First-principles data

| Formula | Space group | System | Theory | Volume [Å³ per atom] | lab value |
|---|---|---|---|---|---|
| Sc₂O₃ | Pbca, no. 61 | - | hybrid DFT (HSE06) | 11.4 | Sc2O3 (Ia-3): volume 11.96 Å³/atom (diffraction) |
| CaBeSbH | P3m1, no. 156 | - | SevenNet-0 (machine-learned potential) | 17.5 | - |
| Nb₄GaC₃ | P6₃/mmc, no. 194 | +1.6% biaxial strain parallel to (0001) | DFT (PBEsol) | 12.8 | - |
| PdGe₄ | Ccce, no. 68 | - | DFT (PBEsol) | 17.5 | - |